Within PBEsol, Ba3In2O6 (I4/mmm) (-2.4% biaxial strain in the (001) plane, other dimensions held) is found to have a median photon energy of the optical transitions of 7.680 eV, an E(ε) − E(0) of 17.53 meV per atom and a mean in-plane stress σ∥ (positive = tensile) of -6.926 GPa.
trigonal NbWMoS6 (P3m1, #156) was studied in GFN1-xTB (tight binding) (remark: doubtful: it relaxed to a cell whose proportions differ from the given one's by over 8%), where its wavenumber of the lowest-lying optical phonon at the Brillouin zone centre (negative if imaginary) equals 18.14 cm⁻¹.
Within HSE06, tetragonal Sr2Ca2Sb2S (I4/mmm, #139) is found to have a calculated electronic band gap of 1.39 eV.
trigonal VMo3Se7Te (P3m1, #156) was studied in r²SCAN+D3(BJ), where its formation enthalpy equals -0.72 eV/atom.
In experiments on NaNbO3 (Pbcm) at ambient pressure, the smallest direct gap is 4.45 eV (295 K, spectroscopic ellipsometry). cubic sodium niobium oxide (at 8 gigapascals) was studied in SCAN0, where its calculated minimum direct band gap equals 5.053 eV.
BaSrSi4 (P6/mmm) was studied in OFR2 (remark: doubtful: it includes the strain energy of another functional's geometry), where its formation enthalpy equals -0.38 eV/atom.
Within BEEF-vdW, rhombohedral Cd3Mg2Se4Te (R3m, #160) is found to have a volume per atom of 30.5 Å³ per atom.
Within PBEsol, orthorhombic GaAlPAs (Pmm2, #25) (+2.25% equibiaxial strain in (100), other strain components zero) (remark: doubtful) is found to have a static εr of 13.2.
In the lab, unstrained Cu2HgGeS4 (I-42m) shows a volume of 19.84 Å³/atom (diffraction). Within HSE06, stannite-type Cu2HgGeS4 (-3% isotropic strain within the (110) plane) is found to have a volume per atom of 19.4 Å³ per atom.
Within DD-RSH-CAM, Ca3Ga3Si2SbO14 (P321) (+1.5% biaxial strain in the (0001) plane) is found to have a calculated minimum direct band gap of 7.446 eV.
Within PBEsol, monoclinic Cu2ZnGa2S5 (Cm, #8) (lattice fixed to that of Cu2ZnIn2S5) (remark: doubtful: the gap is so narrow that the bands may be crossed or inverted) is found to have a calculated minimum direct band gap of 0.067 eV.
Within OFR2, tetragonal VW4Ge3 (I4/mcm, #140) is found to have a density of electronic states g(E) within roughly 0.4 eV on either side of the Fermi level of 0.533 states/eV per atom.
MnCd2 (P4/mmm) was studied in HSE06 (remark: not the ground state), where its calculated electronic band gap equals 0.00 eV.
Within r²SCAN+rVV10, orthorhombic PbSnSe2 (Amm2, #38) (+2% uniaxial strain parallel to [010]) is found to have a d_max from Pb to its first coordination shell of 3.066 Å and a mean transverse strain ε_trans of -0.574 %.
Within PBEsol+SOC, cubic UNi4Sn (F-43m, #216) (remark: doubtful: the cells may be in different spin or electronic states, so their differences needn't come from the stated change) is found to have a density of electronic states g(E) within roughly 0.2 eV on either side of the Fermi level of 1.699 states/eV per atom.
tetragonal Rb3CrO4 (I-42m, #121) (lattice fixed to that of K3CrO4) was studied in PBEsol, where its total magnetic moment per atom equals 0.12 Bohr magnetons per atom.
rhombohedral Ba2CoB2O6 (R-3m, #166) (+3.6% equibiaxial strain in (0001), other strain components zero) was studied in optB88-vdW (remark: doubtful: the average over energy may be far from the value at the Fermi level itself, and can even change the other way), where its density of electronic states g(E) within roughly 0.4 eV on either side of the Fermi level equals 0.336 states/eV per atom.
Within r²SCAN+D3(BJ), C18H12Br4 (P-1) (at 4 GPa) is found to have a calculated minimum direct band gap of 1.213 eV.
hexagonal ZnAuSb (P6_3mc, #186) (-1.5% isotropic strain within the (0001) plane) was studied in PBEsol, where its a equals 4.247 Å, its unit-cell edge length c equals 8.099 Å, its density equals 10.08 g/cm³, its nearest-neighbor distance averaged over all atoms equals 2.675 Å, its shortest bond length from Zn to its first coordination sphere equals 2.637 Å and its d_max from Zn to its first coordination shell equals 2.637 Å.
monoclinic MoWSb3 (Cm, #8) (at 2 gigapascals) was studied in PET-OMat-S (machine-learned potential), where its volume per atom equals 21.2 Å³ per atom.
monoclinic BiSbSi2O7 (C2, #5) was studied in HSE06, where its photon energy at which the absorption coefficient reaches 10 μm⁻¹ equals 5.073 eV, its reflectance R at λ = 589 nm equals 10.09 %, its real part of the complex refractive index at 589 nm equals 1.931, its extinction coefficient at 589 nm equals 0.000, its real part of the complex refractive index at 193 nm equals 2.384 and its extinction coefficient at 193 nm equals 0.695.
hexagonal Zr4GaSnC2 (P-6m2, #187) was studied in PBEsol, where its formation enthalpy equals -0.85 eV/atom.
Within PET-MAD-S 1.6 (machine-learned potential), Cu2ZnSnS4 (Fmm2) is found to have an energy relative to the ordered I-4 structure of -0.034 meV per atom.
Within HISS, tetragonal Cu8Ru (I4/mmm, #139) is found to have a calculated electronic band gap of 0.00 eV.